Task: estimate the optB88-vdW result for cubic PtBaSi (space group P2_13) (constrained to the BaRhSi lattice).
Answer: calculated energy band gap 0.00 eV

Task: estimate the AM05 result for Sc2CrNi9 (space group P4/mmm).
Answer: net magnetic moment μ 0.07 μ_B/atom

Task: estimate the rVV10 result for C2H5NO2 (space group P1) (at 4 GPa).
Answer: calculated energy band gap 4.65 eV

Q: What does RPA@PBEsol give for tetragonal AgTi (space group P4/mmm) (remark: doubtful: it includes the strain energy of another functional's geometry)?
A: The heat of formation is 0.10 eV/atom.
When AgTi (P4/nmm) is measured, the formation enthalpy is -3.199 kJ/mol (powder, direct synthesis calorimetry).